Simulation summary

HSE06 run on GaSe [P-6m2], Ti substituting for Ga (site 1 of 2), 1 in 16 (remark: doubtful) finished: calculated widest gap near the Fermi level = 1.362 eV; vs observed: undoped GaSe (P-6m2): band gap 2.0 eV (300 K)
SevenNet-l3i5 (machine-learned potential) run on Cs2PdAuO4 [Amm2], (010) surface, 7.8 Å film finished: surface energy = 0.17 J/m2
vdW-DF run on monoclinic Ge4Si(1 0 0) [C2/m, no. 12], hydrogen-terminated film, 5.7 Å thick finished: ionization energy = 5.13 eV
HSE12s run on tetragonal Nb5S4 [I4/m, no. 87] finished: density of states within about 0.4 eV of the Fermi level = 0.380 states/eV per atom
HSE06 run on monoclinic Co13Pd [Cm, no. 8], neutral V_Co (site 3 of 13), in the palladium-rich limit, using a cell of 42 atoms (remark: doubtful: it includes the strain energy of another functional's geometry) finished: formation energy = 0.50 eV
r2SCAN run on monoclinic SrCa4Ag2(0 0 1) [P2_1/m, no. 11], d_slab = 8.2 Å finished: work function = 2.61 eV
r2SCAN+SOC run on tetragonal TiTaSn(0 0 1) [I4/mmm, no. 139], d_slab = 7.3 Å finished: work function = 4.12 eV
r2SCAN+SOC run on PdAl3 [Pnma], Sn substituting for Al (9-fold site), 1 in 24 finished: density of states within about 0.4 eV of the Fermi level = 0.244 states/eV per atom
HSE06 run on orthorhombic Mn6Co5Pt(0 0 1) [Immm, no. 71], d_slab = 18.2 Å finished: work function = 3.98 eV
r2SCAN+D3(BJ) run on trigonal Cu2PtC6N8H6 [P-3m1, no. 164], neutral V_H, calculated in a cell of 69 atoms finished: net spin moment of the cell = 1 μB, largest spin moment on one atom = 0.417 μB
MS-PBEl run on monoclinic Pd2SeS3(1 0 0) [P2_1, no. 4], d_slab = 17.3 Å finished: ionization energy = 4.70 eV
r2SCAN+rVV10 run on monoclinic Hf2Ni3Cu4 [C2/m, no. 12] finished: formation energy = -0.32 eV/atom
SCAN+rVV10 run on monoclinic Sc2BiSbTe6 [Cm, no. 8], neutral Sc_i, calculated in a cell of 30 atoms (remark: doubtful: the moment doesn't fit the electron count, so bands are partly filled on this k-mesh) finished: net spin moment of the cell = 2.555 μB, largest spin moment on one atom = 0.291 μB
HSE03 run on Ti3WIr2, slab cut parallel to the (110) plane, t_film ≈ 9 Å, surface ∥ parent {110}_cubic finished: density of states within about 0.2 eV of the Fermi level = 0.700 states/eV per atom
WC run on rhombohedral ZrMoN2 [R-3, no. 148], neutral V_Mo (site 1 of 2), pure-element reservoirs, 48-atom supercell (remark: doubtful: it includes the strain energy of another functional's geometry) finished: formation energy = 1.99 eV
r2SCAN run on trigonal Pd2AuSnSb [P3m1, no. 156], neutral Au_Sb, calculated in a cell of 30 atoms finished: density of states within about 0.4 eV of the Fermi level = 0.335 states/eV per atom